Calculated properties

| compound | space group | functional | atomic volume [Å³ per atom] | measured |
|---|---|---|---|---|
| D022 TaAl3 | I4/mmm | r2SCAN | 15.6 | volume = 15.75 Å³/atom (293 K, diffraction) |